| Formula | Symmetry | Method | Volume [Å³/atom] | measured |
|---|---|---|---|---|
| GaS | No. 58 | r2SCAN | 23 | GaS (P63/mmc): volume 21.57 Å³/atom (diffraction) |
| Y$_2$Mg$_3$Si$_2$ | No. 2 | PBEsol | 22 | - |
| La$_2$AgAs$_2$S | No. 12 | r2SCAN | 25 | - |
| BiSbS$_4$ | No. 8 | rev-vdW-DF2 | 24 | - |